Calculated properties

Compound; Symmetry; Case; experiment; Method; Result
monoclinic H3IO2; Cm, no. 8; -; -; r2SCAN+D4; volume per atom 15.0 A^3/atom
Be2TeSe; I-42d; -; -; r2SCAN+rVV10; ΔEf -0.68 eV per atom
TiFe2Co4Si; R-3m; -; -; r2SCAN meta-GGA; ΔEf -0.35 eV per atom
Tl2CdF4; C2/m; -; -; r2SCAN meta-GGA; volume per atom 18.9 A^3/atom
tetragonal AlCsI4; I-4, no. 82; -; -; an optimally tuned hybrid (PBE-based, with a spin-orbit correction); calculated band gap indirectness (E_dir − Eg) from the optimally tuned hybrid 0.07 eV
rhombohedral Zn17Np2; R-3m, no. 166; -; -; r2SCAN meta-GGA; ΔEf -0.23 eV per atom
cubic Fe5CuO8; F-43m, no. 216; -; -; r2SCAN+U; calculated smallest direct gap 0.18 eV
ThGeSi; Cmcm; -; -; GGA-PBE; volume per atom 22.9 A^3/atom
tetragonal HgK2GeO4; I-4, no. 82; -; -; r2SCANh; "calculated smallest direct gap 2.82 eV; density 5.19 g/cc; energy relative to competing phases 27 meV per atom"
rhombohedral Sc3LuO6; R3, no. 146; -; -; HSE06 hybrid DFT; net spin moment 0.00 μB per atom
rhombohedral WVKBr6; R3, no. 146; -; -; TASK; calculated offset of the lowest direct gap above the band gap from the TASK meta-GGA 0.00 eV
orthorhombic Ni3O4; Imma, no. 74; -; -; r2SCAN+U+rVV10; ΔEf -1.00 eV per atom
BeAl2TiO6; P-1; -; -; r2SCAN meta-GGA; B0 227 GPa
cubic LuBa2SbO6; Fm-3m, no. 225; -; -; HSE06 hybrid DFT; calculated smallest direct gap 5.41 eV
orthorhombic BaP2N4; Ima2, no. 46; -; -; r2SCAN meta-GGA; "density 4.55 g/cc; energy relative to competing phases -173 meV per atom; cohesive energy per atom 5.04 eV per atom"
tetragonal Pd2MnYSb2; P-4m2, no. 115; -; -; GGA-PBE; "density 7.44 g/cc; energy relative to competing phases 84 meV per atom; cohesive energy per atom 4.11 eV per atom; total density of states (TDOS) at EF 0.27 per eV per atom"
Lu12Ni5Zn2; Imm2; -; -; r2SCAN meta-GGA; "density 10.09 g/cc; energy relative to competing phases 46 meV per atom; cohesive energy per atom 4.40 eV per atom; total density of states (TDOS) at EF 0.95 per eV per atom"
RhNbO4; C2/m; -; -; r2SCAN meta-GGA; ΔEf -2.07 eV per atom
rhombohedral ZrFeLi3N3; R3m, no. 160; -; -; r2SCAN meta-GGA; "density 4.42 g/cc; energy relative to competing phases 119 meV per atom; cohesive energy per atom 4.54 eV per atom; total density of states (TDOS) at EF 0.10 per eV per atom"
rhombohedral BiHf14; R-3, no. 148; -; -; a learned potential, at 300 K with vibrations, on a structure that the potential relaxed and DFT didn't; volume at 300 K from a machine-learned potential including vibrational effects 22.67 A^3/atom
Sr5CaSn3; P3m1; -; -; r2SCAN meta-GGA; ΔEf -0.73 eV per atom
rhombohedral InMnKS3; R3m, no. 160; -; -; r2SCAN meta-GGA; "density 3.65 g/cc; cohesive energy per atom 3.68 eV per atom"
monoclinic NiAgF4; P2_1/c, no. 14; -; -; HSE06 hybrid DFT; net spin moment 0.00 μB per atom
ScCoH4; Cmcm; no spin; -; r2SCAN meta-GGA; "density 4.27 g/cc; cohesive energy per atom 3.41 eV per atom; total density of states (TDOS) at EF 0.33 per eV per atom"
rhombohedral YLaTe3; R3m, no. 160; -; -; rev-vdW-DF2; net spin moment 0.00 μB per atom
orthorhombic CrO2F2; Fmm2, no. 42; -; -; HSE06 hybrid DFT; calculated smallest direct gap 4.40 eV
tetragonal SnMgU; I4/mmm, no. 139; -; -; GGA-PBE; ΔEf 0.05 eV per atom
rhombohedral GaLiRb2F6; R-3m, no. 166; -; -; r2SCAN meta-GGA; ΔEf -3.10 eV per atom
trigonal MoTl2O4; P-3m1, no. 164; -; volume = 19.68 Å³/atom (350 K, diffraction); GGA-PBE; volume per atom 21.3 A^3/atom
beta-MoB2; -; -; "density = 7.12 g/cm³ (rhomb); MoB2 (phase not stated): cohesive energy = 446.1 kcal/mol, or 6.448 eV per atom (derived from formation enthalpy at 298 K)"; r2SCAN meta-GGA; "density 7.14 g/cc; cohesive energy per atom 6.45 eV per atom; total density of states (TDOS) at EF 0.304 per eV per atom"
CsCuAu2S2; Cmcm; -; -; DD-r2SCANH with spin-orbit coupling; calculated band gap 3.31 eV
trigonal Re8Cu3Li5O32; P3, no. 143; -; -; r2SCAN meta-GGA; "density 2.12 g/cc; energy relative to competing phases 38 meV per atom; cohesive energy per atom 5.31 eV per atom"